r²SCAN+rVV10 run on 1T-silicon ditelluride finished: volume per atom = 28.0 Å3/atom
SCAN run on tetragonal Sr2Ir2AlSi in P4mm, tetragonal, (001) plane strained biaxially by -3% finished: volume per atom = 23.4 Å3/atom
LAK run on cubic Cs2AgScBr6 in Fm-3m, cubic finished: volume per atom = 34.4 Å3/atom
PET-OMat-S (machine-learned potential) run on PbZnSSe in P3m1 finished: volume per atom = 26.2 Å3/atom
r²SCAN run on VW3N4 in Amm2 finished: volume per atom = 9.8 Å3/atom
r²SCAN+D3(BJ) run on trigonal AsSeBr in P3m1, trigonal finished: volume per atom = 25.7 Å3/atom
GGA-PBEsol run on tetragonal BeCN2 in I-4m2, tetragonal finished: volume per atom = 9.4 Å3/atom
DFT-LDA run on tetragonal LiBaGaBi2 in I-4m2, tetragonal finished: volume per atom = 28.4 Å3/atom
WC run on MgTiPtIr in F-43m finished: volume per atom = 15.0 Å3/atom
DFT-LDA run on tetragonal MgCoNi2C in P4/mmm, tetragonal finished: volume per atom = 10.3 Å3/atom
SevenNet-0 (machine-learned potential) run on orthorhombic Ru3Zn in Pmmm, orthorhombic finished: volume per atom = 13.9 Å3/atom
r²SCAN+rVV10 run on rhombohedral Zr2TiTe6 in R-3, rhombohedral finished: volume per atom = 29.7 Å3/atom
HSE run on monoclinic HfZr3Ga4 in Cm, monoclinic finished: volume per atom = 19.1 Å3/atom
r²SCAN run on BiAlF6 in R-3 finished: volume per atom = 13.8 Å3/atom
optPBE-vdW run on monoclinic GaAl2BSb4 in Pm, monoclinic finished: volume per atom = 27.2 Å3/atom
DFT-LDA run on trigonal RbKZrF6 in P312, trigonal (remark: doubtful: it relaxed to a cell whose proportions differ from the given one's by over 8%) finished: volume per atom = 17.8 Å3/atom
MS-PBEl run on Fe3PdP in Pm-3m finished: volume per atom = 14.6 Å3/atom
PET-OMat-S (machine-learned potential) run on tetragonal In4NP2As in P-4m2, tetragonal finished: volume per atom = 24.1 Å3/atom
PET-MAD-S 1.6+D3(BJ) (machine-learned potential) run on trigonal In2Ga6Se7S in P3m1, trigonal finished: volume per atom = 25.2 Å3/atom
PET-OMat-S+D3(BJ) (machine-learned potential) run on hexagonal LiMgSb in P63mc, hexagonal finished: volume per atom = 22.8 Å3/atom
optPBE-vdW run on tetragonal Si3CGe2 in I-4m2, tetragonal, -2.4% uniaxial strain parallel to [110] finished: volume per atom = 17.5 Å3/atom
GGA-PBEsol run on Ga3P2Sb in Imm2 finished: volume per atom = 22.6 Å3/atom
SevenNet-0 (machine-learned potential) run on orthorhombic Zr3Nb3Ir2 in Pmm2, orthorhombic finished: volume per atom = 18.5 Å3/atom
GGA-PBEsol run on rhombohedral In5Al2P4As3 in R3m, rhombohedral, (0001) plane strained biaxially by +1.6% finished: volume per atom = 25.6 Å3/atom
GGA-PBEsol run on Ta3Mn in P4/mmm finished: volume per atom = 15.8 Å3/atom
r²SCAN run on tetragonal BaAl2PtAu in I4mm, tetragonal finished: volume per atom = 22.5 Å3/atom
r²SCAN run on monoclinic CaLaAlGaSi2 in C2/m, monoclinic finished: volume per atom = 22.4 Å3/atom
r²SCAN run on YCd in R-3m finished: volume per atom = 26.1 Å3/atom; vs experiment: YCd (Pm-3m): volume = 25.72 Å³/atom (diffraction)
r²SCAN+SOC run on orthorhombic Hf3Ru6InGa2 in Immm, orthorhombic finished: volume per atom = 15.6 Å3/atom
MS-B86bl run on cubic VCo in Pm-3m, cubic finished: volume per atom = 12.1 Å3/atom
r²SCAN+SOC run on CsPSSe2 in Immm, +1.6% uniaxial strain along [100] finished: volume per atom = 34.5 Å3/atom
BEEF-vdW run on orthorhombic Au3Cu5 in Cmmm, orthorhombic finished: volume per atom = 14.8 Å3/atom